First-principles data

As measured, unstrained RbMgCl3 (P63/mmc) has a volume of 25.54 Å³/atom (diffraction).
Task: estimate the WC result for cubic perovskite RbMgCl₃ (under biaxial strain of -1% in the (110) plane).
Answer: volume per atom 24.9 Å^3/atom

Q: What does r²SCAN+rVV10 give for SnHfO₃ [R3m, no. 160]?
A: The harmonic mean of the directional hole effective masses is 0.914 m_e.

Q: What does DFT-PBEsol give for TlPF6 [R-3m] (-0.8% biaxial strain in the (0001) plane)?
A: The total (electronic + ionic) dielectric constant is 9.3.

Task: estimate the DFT-PBEsol result for ScCo2Ag [P4/mmm].
Answer: K_0 149 GPa

Task: estimate the hybrid DFT (HSE06) result for SrRuIrSe₆ [P312, no. 149].
Answer: enthalpy of formation -0.56 eV atom⁻¹

Task: estimate the rVV10 result for Pb3Cl3I2Br [R3].
Answer: volume per atom 35.4 Å^3/atom

Task: estimate the DFT (LDA) result for BeCd₂ZnSe₄ [R3m, no. 160].
Answer: harmonic mean of the directional hole effective masses 0.224 m_e

Q: What does PET-MAD-S 1.6 (machine-learned potential) give for IrAg₂CuAl₄ [P3m1, no. 156] (-1.6% axial strain in the [112̄0] direction)?
A: The lowest zone-center optical phonon frequency (negative if imaginary) is 45.55 cm⁻¹.

Q: What does DFT-PBEsol give for TaV₃P₂ [I4mm, no. 107] (remark: without LO-TO splitting)?
A: The highest phonon wavenumber at q = 0 (without LO–TO splitting) is 436 cm⁻¹.

Task: estimate the LDA+U result for SrAg₂O₂ [I4₁/amd, no. 141].
Answer: K_0 87 GPa

Q: What does HSE06+D3(BJ) give for MoWReS₅Te [Cm, no. 8]?
A: The density of states within about 0.4 eV of the Fermi energy is 0.241 states/eV per atom and the Mo₂ReS₅Te–W₂ReS₅Te mixing energy (Cm endmembers as reference) is -8.646 meV per atom.

Task: estimate the DFT (r2SCAN) result for NaBiTe₂ [R3̄m, no. 166].
Answer: total (electronic + ionic) dielectric constant 45.6